compound, symmetry, system, theory, remark, mean atomic volume [Å³/atom], observed
Hf2Ti4CN5, P3m1, -, PET-MAD-S 1.6 (machine-learned potential), -, 10.4, -
In2GaAlAsP3, Cm, -, PBEsol, -, 23.3, -
MgGa2Se2Te2, P1, -, PBEsol, -, 28.2, -
2H-InCuO2, P63/mmc, -, PET-MAD-S 1.6 (machine-learned potential), -, 13.6, InCuO2 (R-3m): volume = 13.60 Å³/atom (diffraction)
N2H8AtCl, F-43m, -, r2SCAN, -, 12.2, -
TaNb3W2C3, P3m1, -, PET-MAD-S 1.6 (machine-learned potential), -, 13.5, -
spinel MgV2O4, Fd-3m, -1.6% uniaxial strain along [001], r²SCAN+rVV10, not the ground state, 10.5, unstrained MgV2O4 (Fd-3m): volume = 10.66 Å³/atom (diffraction)
AlTe, Fm-3m, -, r2SCAN, -, 24.9, -
wurtzite ZnO, -, -1.5% biaxial strain in the (10-10) plane, r2SCAN, -, 11.7, "unstrained ZnO (P63mc): volume = 11.90 Å³/atom (293 K, diffraction)"
In4Al3N6As, R3m, -, PET-OMAD-S (machine-learned potential), -, 14.8, -
LiBa2CuAs2, P-6m2, -, r2SCAN, -, 26.0, -
Ti2InC, P63/mmc, -0.75% uniaxial strain along [0001], LDA, -, 14.2, -
ZrS, I4_1md, -, HSE06, -, 17.5, ZrS (P4/nmm): volume = 19.88 Å³/atom (diffraction)
Ba3Zr2PbO9, P-3m1, -1.5% biaxial strain in the (0001) plane, PBEsol, -, 14.6, -
Zn2HgSeTe2, Cm, -, MACE-MPA-0 (machine-learned potential), -, 29.8, -
CaMg2SeS2, Immm, -, r2SCAN, -, 20.6, -
La4Y4Bi3Sb, I4mm, -, r²SCAN+SOC, -, 32.4, -
HfVN2, P-6, -, r2SCAN, -, 10.3, -
ScTiAuGa, P4mm, -, PBEsol, -, 17.0, -
LiGaC, F-43m, -, WC, -, 10.4, -
ZnSiP2, Cm, -, PET-OMAD-S+D3(BJ) (machine-learned potential), -, 18.2, -
InTe, R-3m, -, rVV10, -, 37.3, InTe (Fm-3m): volume = 29.22 Å³/atom (diffraction)
TiPtHg, P4/nmm, -, LDA, -, 16.8, -
InSi2HS, P3m1, -, LDA, -, 20.0, -